Within r²SCAN, ordered In₀.₆Ga₀.₄P (space group Imm2) is found to have a mean electron effective mass of 0.10 m_e. Within Tersoff (force field), zinc-blende Si₀.₅Ge₀.₅ (biaxial ε∥ = +2.4%, (110) plane) (remark: without LO-TO splitting) is found to have a highest zone-center phonon frequency of 437 cm-1. When Si0.5Ge0.5 (diamond-type random alloy, Fd-3m) is measured, the highest zone-centre phonon is 490 cm⁻¹ (film, 300 K, Raman scattering).